Calculated properties

Formula & Symmetry & Case & Method & Remark & Result & experiment \\
\hline
Cd$_{5}$MgS$_{3}$Se$_{3}$ & #156 & - & SevenNet-0 (machine-learned potential) & - & bulk modulus 48 GPa & - \\
SnSSe & - & isolated sheet & hybrid DFT (HSE06) & doubtful & electron affinity 4.80 eV & - \\
Zr$_{2}$ScTlO$_{6}$ & #38 & - & MACE-MPA-0 (machine-learned potential) & - & lowest optical phonon at the zone centre (negative if imaginary) 29.57 cm⁻¹ & - \\
Sc2GaN3 & C2/m & - & DFT (PBE) & - & mean distance from the Ga site to its 6 nearest neighbours 2.202 Å & - \\
CuAu-I Al$_{0.5}$Ga$_{0.5}$As & - & +1.5% biaxial strain in the (110) plane & DFT (PBEsol) & - & volume 23.1 Å³ per atom & - \\
CoZrP & #216 & - & SevenNet-0 (machine-learned potential) & - & bulk modulus 166 GPa & - \\
Sc4YN5 & C2/m & - & DFT (PBEsol) & doubtful: it includes the strain energy of another functional's geometry & formation energy -2.01 eV per atom & - \\
rhombohedral barium titanium oxide & - & -1.5% uniaxial strain along [0001] & PW91 & - & electron effective mass 0.89 electron masses & unstrained BaTiO3 (P4mm): electron mass = 6.5 m_e \\
Ru$_{4}$Ge$_{3}$C & #146 & - & PET-OMat-S (machine-learned potential) & - & lowest optical phonon at the zone centre (negative if imaginary) 96.51 cm⁻¹ & - \\
rhombohedral As1 Br1 Hg2 & No. 160 & - & DFT (PBEsol) & - & volume 31.3 Å³ per atom & - \\
CdSnSe$_{2}$ & #123 & +1.2% uniaxial strain along [001] & MS2 & doubtful & mean Fermi velocity 6.784 10⁵ m/s & - \\
ordered Zr$_{0.4}$Ti$_{0.6}$N & #166 & at 3 GPa & DFT (PBE) & - & calculated band gap 0.00 eV & - \\
antiferroelectric orthorhombic lead hafnium oxide & - & -0.5% uniaxial strain along [010] & DFT (PBE) & - & energy relative to the unstrained cell 0.264 meV/atom; uniaxial stress, positive in tension -1.039 GPa & - \\
CrMoS$_{2}$Se$_{2}$ & #156 & -2.4% biaxial strain in the (0001) plane & HSE03 & - & calculated band gap 0.77 eV & - \\
NbCs$_{3}$O$_{8}$ & #121 & on the lattice of Rb3NbO8 & HSE06@PBE & - & calculated band gap 5.25 eV & - \\
CSi$_{3}$ & #156 & - & DFT (r2SCAN) & - & volume 14.7 Å³ per atom & - \\
Si2GeO6 & C2 & - & MACE-MPA-0 (machine-learned potential) & - & volume 13.6 Å³ per atom & - \\
hexagonal Cl2 Nb1 P2 W1 & No. 187 & - & DFT (r2SCAN) & - & calculated band gap 0.00 eV & - \\
AlSc$_{4}$YN$_{6}$ & #99 & - & DFT (PBEsol) & - & lattice constant a 3.192 Å; lattice constant c 13.45 Å; density 4.602 g/cm³; mean distance to the nearest neighbour 2.146 Å & - \\
Hf2SeS & Imm2 & - & DFT (r2SCAN) & - & formation energy -1.50 eV per atom & - \\
In4AlP2Sb3 & Imm2 & +1% biaxial strain in the (001) plane, other dimensions held & DFT (PBEsol) & - & energy relative to the unstrained cell 2.112 meV/atom; mean in-plane stress, positive in tension 1.136 GPa & - \\
ordered Hf$_{0.5}$Zr$_{0.5}$O$_{2}$ & #4 & -1.5% biaxial strain in the (010) plane & DFT (PBEsol) & - & calculated smallest direct gap 4.076 eV & - \\
NbP$_{2}$ (niobium diphosphide) & #12 & - & DFT (PBEsol) & - & formation energy -0.80 eV per atom & - \\
rock-salt hafnium mononitride & - & +1.2% biaxial strain in the (111) plane & PET-OMat-S (machine-learned potential) & - & volume 11.8 Å³ per atom & unstrained HfN (Fm-3m): volume = 11.53 Å³/atom (diffraction) \\
orthorhombic tungsten vanadium sulfide WVS₄ & No. 65 & - & DFT (PBE) & doubtful & largest spin moment on one atom 0.393 μB & - \\
rhombohedral BFO & #161 & +2.25% biaxial strain in the (0001) plane, other dimensions held & DFT (r2SCAN) & - & largest spin moment on one atom 3.970 μB; energy relative to the unstrained cell 12.07 meV/atom; mean in-plane stress, positive in tension 6.897 GPa & unstrained BiFeO3 (R3c): ordered moment = 3.75 μB (for Fe) \\
ordered NiGe$_{0.25}$Si$_{0.75}$ & #6 & +2.4% biaxial strain in the (010) plane & DFT (PBE) & - & longest distance from Ni to its first shell of neighbours 2.862 Å; strain normal to the (010) plane -4.016 % & - \\
InBNP & P-6m2 & - & GW (G0W0@PBE) & - & calculated smallest direct gap 1.148 eV & - \\
Ta & Im-3m & - & SCAN & - & volume 17.6 Å³ per atom & volume = 18.06 Å³/atom (diffraction) \\
CuBaB$_{2}$O$_{5}$ & #5 & +4.5% biaxial strain in the (001) plane & PBE+D3 & - & magnetic moment 0.11 μB per atom & - \\
C15 Pd$_{2}$Ca & #227 & at 12 GPa & DFT (PBE) & - & volume 17.7 Å³ per atom & - \\
AlGa$_{2}$As$_{2}$Sb & #8 & - & DFT (PBEsol) & - & hole mass (harmonic mean over directions) 0.067 m_e & - \\